r²SCAN predicts that a Te atom occupying an As lattice site (Te(As)) (site 2 of 2) in Ga5N2PAs2 (R3m) (on 1 of 8 sublattice sites) has an a of 3.686 Å, a lattice constant c of 45.32 Å, a ⟨d⟩ from the doped site to its 4 NNs of 2.576 Å and a per-atom volume change ΔV/V0 of 1.922 %. r²SCAN predicts that Sn substituting for Ta (14-fold site) in Ta5Al3 (Fmmm) (1 in 20) has an a of 9.576 Å, a unit-cell parameter b of 9.572 Å, a lattice constant c of 11.92 Å, a ⟨d⟩ from the doped site to its 14 NNs of 3.048 Å and a per-atom volume change ΔV/V0 of 0.683 %. r²SCAN+rVV10 gives a Ni atom occupying a Bi lattice site (Ni(Bi)) in rhombohedral Bi2Se3 (on 1 of 14 sublattice sites) an a of 4.100 Å, a lattice constant c of 29.00 Å, a ⟨d⟩ from the doped site to its 6 NNs of 2.638 Å and a per-atom volume change ΔV/V0 of -3.072 %. r²SCAN gives Ta2Nb3VC3 (P3m1) an a of 3.093 Å and a lattice constant c of 14.66 Å. r²SCAN gives MgNi4Zn (F-43m) an a of 6.645 Å. HSE predicts that Ga2Al3PAs4 (Imm2) has an a of 3.991 Å, a unit-cell parameter b of 3.991 Å, a lattice constant c of 28.16 Å, a density of 4.080 g/cm^3, an average nearest-neighbour interatomic distance of 2.436 Å and a separation of the closest pair of atoms of 2.394 Å. HSE06+D3 predicts that ZnPS3 (P-1) has an a of 5.969 Å, a unit-cell parameter b of 6.090 Å, a lattice constant c of 7.366 Å, a density of 2.973 g/cm^3, an average nearest-neighbour interatomic distance of 2.069 Å and a mean interlayer d-spacing of 6.724 Å. Experiment gives ZnPS3 (monoclinic, C2/m) a density of 3.24 g/cm³ (calculated from lattice parameters, X-ray). r²SCAN predicts that a Pt atom occupying a Cu lattice site (Pt(Cu)) in CsCl-type PdCu (dopant: Pt, 6.25%) has an a of 2.991 Å, a ⟨d⟩ from the doped site to its 8 NNs of 2.650 Å and a per-atom volume change ΔV/V0 of 1.166 %. r²SCAN+rVV10 gives Mo3S2SeTe3 (Cm) an a of 13.64 Å, a unit-cell parameter b of 3.381 Å and a lattice constant c of 10.90 Å. r²SCAN gives In2Al3P5 (C2) an a of 12.59 Å, a unit-cell parameter b of 5.646 Å and a lattice constant c of 8.902 Å. GGA-PBEsol gives MnNiGe (Pnma) an a of 5.869 Å, a unit-cell parameter b of 3.629 Å, a lattice constant c of 7.000 Å, a density of 8.298 g/cm^3, an average nearest-neighbour interatomic distance of 2.360 Å and a separation of the closest pair of atoms of 2.294 Å. When MnNiGe (Pnma) is measured, a = 6.041, b = 3.717, c = 7.078 Å (100 K, synchrotron powder XRD, on the paper's own axes). GGA-PBEsol gives U3Bi4 (I-43d) an a of 9.216 Å. When it is measured, a = 9.368 Å (Th3P4 type). r²SCAN predicts that a Lu atom occupying an Y lattice site (Lu(Y)) in y-Y2Si2O7 (on 1 of 8 sublattice sites) has an a of 5.035 Å, a unit-cell parameter b of 8.048 Å, a lattice constant c of 7.332 Å, a ⟨d⟩ from the doped site to its 7 NNs of 2.315 Å and a per-atom volume change ΔV/V0 of -0.590 %. r²SCAN+D3(BJ) predicts that a Sb atom occupying a Pb lattice site (Sb(Pb)) in MgPbBr4 (P2/m) (on 1 of 4 sublattice sites) has an a of 6.342 Å, a unit-cell parameter b of 3.939 Å, a lattice constant c of 7.362 Å, a ⟨d⟩ from the doped site to its 6 NNs of 3.008 Å and a per-atom volume change ΔV/V0 of -1.451 %. HSE predicts that RbHSeO4 (P1) has an a of 4.660 Å, a unit-cell parameter b of 7.738 Å and a lattice constant c of 10.78 Å. r²SCAN gives Sr2GeSe4 (Ama2) an a of 10.36 Å, a unit-cell parameter b of 10.67 Å, a lattice constant c of 7.466 Å, a density of 4.536 g/cm^3, an average nearest-neighbour interatomic distance of 2.558 Å and a mean interatomic distance between strontium and its 8 nearest neighbouring atoms of 3.306 Å. In the lab, it shows a = 10.284, b = 10.543, c = 7.411 Å (X-ray diffraction, on the paper's own axes) and a density of 4.66 g/cm³ (orthorhombic, calculated from lattice parameters). r²SCAN predicts that Sn substituting for Ga in In3Ga2AlSb6 (P-4m2) (1 in 4) has an a of 4.542 Å, a lattice constant c of 19.18 Å, a ⟨d⟩ from the doped site to its 4 NNs of 2.877 Å and a per-atom volume change ΔV/V0 of 2.958 %. r²SCAN gives Ta2MoCo9 (P-3m1) an a of 5.069 Å and a lattice constant c of 6.206 Å. r²SCAN gives a Ni atom occupying a Ga lattice site (Ni(Ga)) (site 2 of 2) in beta-Ga2Se3 (on 1 of 12 sublattice sites) an a of 6.712 Å, a unit-cell parameter b of 11.74 Å, a lattice constant c of 6.674 Å, a ⟨d⟩ from the doped site to its 4 NNs of 2.355 Å and a per-atom volume change ΔV/V0 of -1.087 %. r²SCAN predicts that Cl substituting for O (site 2 of 2) in Y3VO6 (R-3) (1 in 24) has an a of 9.450 Å, a lattice constant c of 10.75 Å, a ⟨d⟩ from the doped site to its 4 NNs of 2.667 Å and a per-atom volume change ΔV/V0 of 2.058 %. r²SCAN gives Zr substituting for Nb in TaNbMoP3 (Amm2) (1 in 5) an a of 3.281 Å, a unit-cell parameter b of 3.301 Å, a lattice constant c of 17.23 Å, a ⟨d⟩ from the doped site to its 6 NNs of 2.577 Å and a per-atom volume change ΔV/V0 of 1.035 %. HSE predicts that K2SrSnBr6 (R3) has an a of 8.051 Å and a lattice constant c of 20.60 Å. r²SCAN gives Ca2AuGa (Fm-3m) an a of 7.254 Å. r²SCAN gives a C atom occupying a N lattice site (C(N)) (site 2 of 3) in Nb4VN5 (P-6m2) (on 1 of 20 sublattice sites) an a of 2.923 Å, a lattice constant c of 14.13 Å, a ⟨d⟩ from the doped site to its 6 NNs of 2.216 Å and a per-atom volume change ΔV/V0 of 0.238 %. GGA-PBEsol predicts that zircon-type DyVO4 has an a of 7.121 Å, a lattice constant c of 6.229 Å, a density of 5.835 g/cm^3, an average nearest-neighbour interatomic distance of 1.806 Å and a separation of the closest pair of atoms of 1.708 Å. Experiment gives it a = 7.143, c = 6.313 Å (diffraction). r²SCAN predicts that Ir substituting for Si in Ni3Si (Pm-3m) (1 in 8) has an a of 3.483 Å, a ⟨d⟩ from the doped site to its 12 NNs of 2.501 Å and a per-atom volume change ΔV/V0 of 1.588 %. r²SCAN gives a B atom occupying a Ge lattice site (B(Ge)) (site 3 of 5) in SnGe5 (P6_3mc) (on 1 of 40 sublattice sites) an a of 4.066 Å, a lattice constant c of 20.32 Å, a ⟨d⟩ from the doped site to its 4 NNs of 2.203 Å and a per-atom volume change ΔV/V0 of -2.556 %. r²SCAN predicts that Ir substituting for Ni (site 1 of 2) in La4Ni3O8 (Fmmm) (1 in 6) has an a of 5.618 Å, a unit-cell parameter b of 5.620 Å, a lattice constant c of 26.23 Å and a ⟨d⟩ from the doped site to its 4 NNs of 2.028 Å. r²SCAN gives Nb8CN4 (P4/mmm) an a of 4.360 Å and a lattice constant c of 8.794 Å. r²SCAN gives Co8Pd (I4/mmm) an a of 7.587 Å and a lattice constant c of 3.549 Å. HSE gives CuGaBr4 (I-4) an a of 6.084 Å and a lattice constant c of 10.56 Å. r²SCAN predicts that Y2Ga2Se (C2/m) has an a of 7.117 Å, a unit-cell parameter b of 4.106 Å, a lattice constant c of 7.996 Å, a density of 5.897 g/cm^3, an average nearest-neighbour interatomic distance of 2.750 Å and a mean interatomic distance between selenium and its 6 nearest neighbouring atoms of 2.952 Å.